Simulation summary

SevenNet-0 (machine-learned potential) run on ScAlO3 [I4/mcm] (remark: without LO-TO splitting) finished: highest optical phonon frequency at Γ = 904 cm⁻¹
GLLB-SC run on monoclinic Cd2Cl6Zn [C2/m], under biaxial strain of +1.6% in the (010) plane finished: conduction-band effective mass = 0.45 m_e
MACE-MPA-0 (machine-learned potential) run on rhombohedral ZnGeN2 (zinc germanium nitride) [R-3m] (remark: without LO-TO splitting) finished: highest optical phonon frequency at Γ = 524 cm⁻¹ [measured: ZnGeN2 (Pna21): highest zone-centre phonon = 785.9 cm⁻¹ (single crystal, polarized micro-Raman)]
PBEsol run on tetragonal ordered CdS0.5Se0.5 [P4/mmm] finished: C44 = 28.40 GPa
PBE run on Zn4CBr4 [I4/mmm] (remark: doubtful) finished: N(E) within ~0.2 eV of EF = 0.042 states/eV per atom
r2SCAN run on monoclinic C4Ge2Si5Sn [Cm] finished: mean atomic volume = 14.4 A^3/atom
PET-OMat-S+D3(BJ) (machine-learned potential) run on tetragonal ordered ZnS0.5Se0.5 [P-4m2] finished: lowest q = 0 optical phonon frequency ν_opt (minus sign if imaginary) = 75.46 cm⁻¹
rev-vdW-DF2 run on rhombohedral AuCl6LiTa [R3], under 1.5 GPa finished: unit-cell edge length a = 6.322 Å, unit-cell edge length c = 16.89 Å, crystallographic density Dx = 5.091 g/cc, average nearest-neighbor distance = 2.417 Å, shortest Cl–neighbor distance in the first coordination shell = 2.375 Å, first-shell Cl bond distance (max.) = 2.590 Å
WC run on tetragonal tungsten(VI) oxide [P4/ncc], (001) plane strained biaxially by +3.6%, remaining dimensions unchanged (remark: doubtful) finished: reciprocal of the direction-averaged inverse hole effective mass = 1.546 m_e
LDA+SOC run on hexagonal GaMg6Sb [P-6m2], lattice fixed to that of In6GaSb finished: N(E) within ~0.2 eV of EF = 0.467 states/eV per atom
r2SCAN run on monoclinic ordered Si0.75Ge0.25O2 [C2] finished: reciprocal of the direction-averaged inverse hole effective mass = 2.380 m_e
PBEsol run on orthorhombic BC2N [Pmm2] finished: E_form = -0.26 eV/atom
PBE+U run on rhombohedral Ag2CrI6O18 [R-3] finished: mean atomic volume = 15.4 A^3/atom
SCAN run on β-quartz germania finished: conduction-band effective mass = 0.38 m_e
PET-OMat-S (machine-learned potential) run on cubic AlAuLiPb [F-43m] (remark: without LO-TO splitting) finished: highest optical phonon frequency at Γ = 202 cm⁻¹
PET-OMat-S (machine-learned potential) run on cubic AlMnRhTa [F-43m], lattice fixed to that of TaMnCoAl finished: G_VRH = 144.4 GPa, Hill Young's modulus EH = 372.4 GPa, C11 = 484.9 GPa, C12 = 199.3 GPa, C44 = 145.5 GPa, Poisson's ratio (Voigt–Reuss–Hill average) = 0.289
MACE-MPA-0 (machine-learned potential) run on orthorhombic ordered Ta0.25Nb0.75N [Imm2], under biaxial strain of +1.2% in the (001) plane finished: mean atomic volume = 11.0 A^3/atom
PBEsol run on rhombohedral As2Ga2In3P3 [R3m], under 4 GPa finished: calculated Eg^dir = 0.281 eV
PBE run on L21 GaMnNi2, under biaxial strain of +1% in the (001) plane finished: crystallographic density Dx = 8.199 g/cc, average nearest-neighbor distance = 2.516 Å, shortest Ga–neighbor distance in the first coordination shell = 2.516 Å, first-shell Ga bond distance (max.) = 2.516 Å, strain component in the direction normal to (001) = -1.908 % [measured: unstrained GaMnNi2 (L21, Fm-3m): density = 8.13 g/cm³ (293 K, X-ray density from cell 5.827 A, X-ray diffraction)]
PBE run on hexagonal Al3C4Ti2 [P6_3/mmc] finished: mean atomic volume = 10.9 A^3/atom
PBEsol run on monoclinic Si2Sn [Cm] finished: unit-cell edge length a = 15.18 Å, unit cell dimension b = 4.088 Å, unit-cell edge length c = 9.782 Å, crystallographic density Dx = 3.980 g/cc, average nearest-neighbor distance = 2.431 Å, conventional unit cell angle β = 106.0 deg
optB88-vdW run on rhombohedral LiInTe2 (lithium indium telluride) [R3m], under biaxial strain of -1% in the (0001) plane (remark: doubtful: the gap is so narrow that the bands may be crossed or inverted) finished: calculated Eg^dir = 0.065 eV [measured: unstrained LiInTe2 (tetragonal, I-42d): band gap = 1.5 eV (direct)]
PBE run on hexagonal IrLi [P-6m2] finished: mean atomic volume = 13.5 A^3/atom [measured: volume = 13.36 Å³/atom (diffraction)]
r2SCAN run on tetragonal Al2As2InP [I-4m2], under 2 GPa finished: mean atomic volume = 23.1 A^3/atom